Calculated properties

Pb₅Si₃ (P4̄3m)
functional: SOGGA
volume: 31.8 Å³/atom

Sc₂CdGa₃ (P3m1)
functional: PET-OMat-S (machine-learned potential)
formation energy: -0.46 eV/atom

Mg₂Sn₂Se₃Te (Cm), biaxially strained by -2% in the (100) plane
functional: PET-OMat-S (machine-learned potential)
volume: 25.5 Å³/atom

C15 NbCr2 (Fd-3m), +2.4% uniaxial strain along [110]
functional: r²SCAN
lowest optical phonon at the zone centre (negative if imaginary): 189.2 cm⁻¹

Mn₃Si (Pm3̄n)
functional: PBEsol+SOC
density of states within about 0.2 eV of the Fermi level: 1.391 states/eV per atom
largest spin moment on one atom: 0.566 μB
largest orbital moment on one atom, in size: 0.009 μB
measured: Mn3Si (Fm-3m): ordered moment = 0.19 μB (single crystal, for Mn, single-crystal neutron diffraction)

Mg₄STeSe₂ (Amm2)
functional: HSE06
calculated band gap: 2.63 eV

Ti₃Ru (Immm), +2% biaxial strain in (001), no Poisson relaxation
functional: r²SCAN
mean distance to the nearest neighbour: 2.631 Å
shortest distance from Ti to its first shell of neighbours: 2.581 Å
longest distance from Ti to its first shell of neighbours: 3.367 Å

CsRbNaAlH₆ (F4̄3m), biaxially strained by +0.5% in the (001) plane
functional: HISS
calculated smallest direct gap: 4.140 eV

Al₂B₆N₅P₃ (P3m1)
functional: GGA-PBEsol
bulk modulus: 210 GPa

LaH2Br (R-3m), at 3 GPa
functional: HSE06+D3
lattice constant a: 3.959 Å
lattice constant c: 30.37 Å
density: 5.336 g/cm³
mean distance to the nearest neighbour: 2.489 Å
shortest distance from H to its first shell of neighbours: 2.299 Å
longest distance from H to its first shell of neighbours: 2.655 Å

BaAlGaB₂O₇ (R3), [112̄0] axis strained uniaxially by +2.4%
functional: GGA-PBEsol
remark: without LO-TO splitting
highest zone-center phonon: 1279 cm-1

IrPd₃Cu₄ (P4/mmm)
functional: HSE06
density of states within about 0.2 eV of the Fermi level: 0.554 states/eV per atom

La₂YFeRu₂Si₆ (C2)
functional: GGA-PBEsol
density of states within about 0.4 eV of the Fermi level: 0.636 states/eV per atom
shear modulus (Hill average): 42.14 GPa
Young's modulus (Hill average): 114.1 GPa
highest zone-centre vibration of the computed cell: 395.1 cm⁻¹
energy of mixing from La2YFe3Si6 and La2YRu3Si6 in the C2/m structure: -1.846 meV/atom
Poisson's ratio (Hill average): 0.354

TiMo₂Al₉ (Fmmm)
functional: HSE06
remark: without LO-TO splitting
highest zone-center phonon: 415 cm-1

Cd3Hg2S5 (I-4m2)
functional: r²SCAN
calculated band gap: 0.71 eV

BaRaCaTeO₆ (F4̄3m)
functional: DD-RSH-CAM
calculated smallest direct gap: 6.696 eV

TaPdNi2Ge2 (P4mm)
functional: SCAN
remark: doubtful: it includes the strain energy of another functional's geometry
formation energy: -0.35 eV/atom

Ni₃NCl₂I (Pm)
functional: GGA-PBEsol
volume: 18.1 Å³/atom

PtAu5 (C2/m), at 12 GPa
functional: HSE12
volume: 16.1 Å³/atom

Cd₂Mg₅O₇ (R3m)
functional: GGA-PBEsol
formation energy: -2.14 eV/atom

CdZnAl4O8 (R3m)
functional: r²SCAN
electron effective mass: 0.34 m_e

MgCdZn₂O₄ (P4̄2m)
functional: r²SCAN
remark: doubtful: two programs disagree under PBEsol
mean electronic relative permittivity: 4.206
long-wavelength refractive index (mean over directions): 2.051

Zr₄CN (Cmmm)
functional: HSE06
remark: without LO-TO splitting
highest zone-center phonon: 613 cm-1

Cd2GeSiAs4 (I-4)
functional: r2SCAN+SOC
hole mass (harmonic mean over directions): 0.096 m_e